formula & space group & case & theory & average volume per atom [Å³/atom] & observed \\
\hline
SrCa$_3$S$_4$ (strontium calcium sulfide) & P4/mmm & - & LDA & 22.8 & - \\
intermetallic AuIn$_2$ & Fm-3m & +0.8% uniaxial strain parallel to [111] & HISS & 23.5 & unstrained AuIn2 (Fm-3m): volume 22.91 Å³/atom (diffraction) \\
Sc4C2SbAs & P-6m2 & - & MS-PBEl & 17.4 & - \\
Hg8 S6 Se1 Te1 & Pm & - & optB88-vdW & 27.4 & - \\
Mg1 S1 Te4 Zn4 & I-4 & - & PBEsol & 26.8 & - \\
As1 P1 S8 Sc2 & P1 & - & LDA & 20.7 & - \\
C2 N2 V1 Zr3 & P-6m2 & - & rev-vdW-DF2 & 11.4 & - \\
Be1 Cd3 N2 O1 & P4/mmm & - & PBEsol & 12.9 & - \\